Calculations on PbSn4Te5 in C2/m with PBEsol yield a shear modulus (Hill average) of 29.36 GPa, a Young's modulus (Hill average) of 72.75 GPa, a Poisson's ratio (Hill average) of 0.239, a longitudinal speed of sound in a polycrystal of 3.510 km/s, a transverse speed of sound in a polycrystal of 2.055 km/s and an elastic Debye temperature of 214.7 K.
With PBEsol, we obtain for Mg2Cd3Te5 in I-4m2 (remark: doubtful) a static dielectric constant of 10.
With PET-MAD-S 1.6 (machine-learned potential), we obtain for AlB4N5 in I-4m2 (ε_[110] = -1%, uniaxial) a mean lattice thermal conductivity at 300 K of 277.9 W/(m K), a lattice thermal conductivity across the c axis at 300 K of 343.0 W/(m K) and a mean lattice thermal conductivity at 300 K with a single isotope of each element of 330.3 W/(m K).
Calculations on LaS3TeTl2Y in Pm with r²SCAN yield a volume of 30 Å³/atom.
Calculations on InO4Rb2Tl in P2/m with r²SCAN yield a lowest optical phonon at the zone centre (negative if imaginary) of 73.32 cm⁻¹, a mean electronic relative permittivity of 4.206 and a long-wavelength refractive index (mean over directions) of 2.051.
Calculations on CdCu2GeTe4 in I-42m with LDA yield a volume of 27 Å³/atom.
Calculations on AgI6LiPb2 in R3 with r²SCAN yield a calculated band gap of 2.8 eV.
Calculations on CrCu3 in Pm-3m with rVV10 (remark: not the ground state) yield a density of states within about 0.2 eV of the Fermi level of 0.639 states/eV per atom, a mean Fermi velocity of 3.918 10⁵ m/s, a spin polarisation near the Fermi level of 1.90 % and a largest spin moment on one atom of 3.409 μB.
Calculations on LaPtSb in F-43m with LDA yield an electron effective mass of 0.04 m_e.
Calculations on CuIrTi4 in P4/mmm with r2SCAN+SOC yield a density of states within about 0.2 eV of the Fermi level of 0.503 states/eV per atom.
Calculations on Bi2Ga7P3Sb2 in R3m with PET-OMAD-S (machine-learned potential) yield an elastic constant C44 of 22.87 GPa, a Poisson's ratio (Hill average) of 0.296, a longitudinal speed of sound in a polycrystal of 3.914 km/s, a transverse speed of sound in a polycrystal of 2.105 km/s and an elastic Debye temperature of 237.9 K.
Calculations on chalcopyrite-type CuN2P with evGW@r2SCAN yield a calculated band gap of 3.2 eV.
Calculations on CoRuTa4 in I422 with PBEsol yield a lowest optical phonon at the zone centre (negative if imaginary) of 87.64 cm⁻¹.
Calculations on Mg2InN in R-3m with SevenNet-l3i5 (machine-learned potential) yield a bulk modulus of 60 GPa.
With r²SCAN, we obtain for InSSe2Y in Cc a calculated band gap of 1.6 eV.
Calculations on CGe3Pb2Ta2 in Pmm2 with PBEsol (remark: without LO-TO splitting) yield a highest zone-center phonon of 667 cm-1.
Calculations on VNb2 in P-3m1 with PBEsol (remark: doubtful) yield a mean Fermi velocity of 2.998 10⁵ m/s.
With optB88-vdW, we obtain for molybdenum(IV) selenide in P63mc a volume of 21 Å³/atom.
Calculations on AlBr3Cs2F3Na in Fmm2 with r²SCAN yield a mean distance from Br to its nearest neighbour of 2.663 Å.
Calculations on cadmium aluminum selenide in I-42m with rMS-RPBEl yield a volume of 27 Å³/atom. When CdAl2Se4 (I-4) is measured, the volume is 25.20 Å³/atom (diffraction).
With LDA, we obtain for MnFeIrSn in Pmmm a density of states within about 0.2 eV of the Fermi level of 0.816 states/eV per atom, a mean Fermi velocity of 2.624 10⁵ m/s, a spin polarisation near the Fermi level of 6.82 % and a largest spin moment on one atom of 2.802 μB.
With PET-OMat-S (machine-learned potential), we obtain for GaOsTl in I4mm a bulk modulus of 84 GPa.
With PBEsol, we obtain for Sr2PdTeO6 in C2/m a bulk modulus of 118 GPa.
Calculations on ordered Ta2W0.5Mo0.5 in Amm2 with r2SCAN+SOC yield a density of states within about 0.4 eV of the Fermi level of 0.864 states/eV per atom and an energy of mixing from W5Mo and Ta5Mo in the Cmmm structure of -66.58 meV/atom.
Calculations on Co3PtN in Pm-3m with SevenNet-0 (machine-learned potential) yield a volume of 10 Å³/atom.
Calculations on AlSiP in Cm with r²SCAN yield a mean electronic relative permittivity of 8.935 and a long-wavelength refractive index (mean over directions) of 2.989.
Calculations on K2ThGeSeS3 in Pm with PET-OMat-S (machine-learned potential) yield a formation energy of -1.3 eV/atom.
With r2SCAN+rVV10, we obtain for F6NiSr in R-3m (ε_biax = -4.5% in the (11-20) plane) a volume of 11 Å³/atom. Measurements on unstrained F6NiSr (R-3m) find a volume of 12.02 Å³/atom (diffraction).
With PBEsol, we obtain for CsZnAlF6 in P312 a formation energy of -3.0 eV/atom.
Calculations on Cu2HgSiSeS2Te in Cm (-1.5% uniaxial strain along [100]) with TPSSh yield a calculated band gap of 1.0 eV.
With SevenNet-0 (machine-learned potential), we obtain for Li2RhO2F in P-3m1 a lowest optical phonon at the zone centre (negative if imaginary) of 76.65 cm⁻¹.
Calculations on Br5ClGeRbSc in P1 with r²SCAN yield a formation energy of -1.7 eV/atom.